Computed values

Q: What does DFT-PBEsol give for the hafnium titanium germanide HfTiGe2 (Cmmm) (+0.75% biaxial strain in the (100) plane)?
A: The cell volume per atom is 17.0 Å^3/atom.

Task: estimate the DFT-r2SCAN result for Ru4GeSi3 (R3) (-1.2% uniaxial strain along [0001]).
Answer: calculated Eg 0.24 eV

Task: estimate the PET-OMat-S (machine-learned potential) result for the niobium hafnium oxide Nb2HfO6 (P42/mnm) (remark: without LO-TO splitting).
Answer: highest-frequency Γ mode without LO–TO splitting 825 cm⁻¹

Q: What does DFT-PBEsol give for Sr2NI (R-3m)?
A: The cell volume per atom is 26.2 Å^3/atom.
When it is measured, the volume is 26.83 Å³/atom (diffraction).

Task: estimate the RPBE result for NiPtAsI (P3m1).
Answer: DOS near EF (about ±0.2 eV) 0.621 states/eV per atom and average vF 3.394 10⁵ m/s

Q: What does PET-OMAD-S (machine-learned potential) give for Sc3Al2BN6 (Cm) (remark: without LO-TO splitting)?
A: The highest-frequency Γ mode without LO–TO splitting is 1005 cm⁻¹.

Task: estimate the SCAN result for TiBi2FeO6 (C2/m).
Answer: calculated Eg 0.00 eV

Q: What does DFT (LDA) give for the indium silver lithium sulfide InAg3Li4S4 (P-43m)?
A: The calculated Eg^dir is 0.963 eV.

Q: What does GFN1-xTB (tight binding) give for the tungsten molybdenum selenide WMoSe4 (P-6m2) (remark: doubtful: it relaxed to a cell whose proportions differ from the given one's by over 8%)?
A: The cell volume per atom is 19.3 Å^3/atom.

Q: What does DFT-PBEsol give for CdGePAs (R3m)?
A: The unit-cell edge length a is 4.074 Å, the unit-cell edge length c is 20.16 Å, the density ρ is 5.003 g/cm3, the mean nearest-neighbour (NN) spacing is 2.450 Å, the minimum distance from As to its nearest neighbors is 2.381 Å and the maximum first-shell As–neighbour separation r_max is 2.538 Å.

Task: estimate the PBE+U result for the barium vanadium oxide Ba2V3O9 (P21).
Answer: net magnetic moment μ 0.07 Bohr magnetons per atom

Task: estimate the DFT-r2SCAN result for Sn3Si7 (I-4m2).
Answer: DOS near EF (about ±0.2 eV) 0.116 states/eV per atom

Task: estimate the DFT-PBE result for the iron palladium boride FePdB2 (Imma).
Answer: net magnetic moment μ 0.20 Bohr magnetons per atom

Q: What does rVV10 give for GeSiO4 (P21) (-1% biaxial strain in the (001) plane) (remark: doubtful: it includes the strain energy of another functional's geometry)?
A: The ΔE vs. the undeformed cell is -1.097 meV/atom.

Task: estimate the MACE-MPA-0 (machine-learned potential) result for Cd2SSe (P4/mmm) (-0.8% uniaxial strain along [001]).
Answer: ΔE vs. the undeformed cell 0.391 meV/atom and axial stress under uniaxial loading (tensile positive) -0.708 GPa

Q: What does PBE+D3(BJ) give for SiPBr (Ima2) (+3% uniaxial strain along [001])?
A: The maximum first-shell P–neighbour separation r_max is 2.156 Å and the mean transverse strain ε_trans is -1.129 %.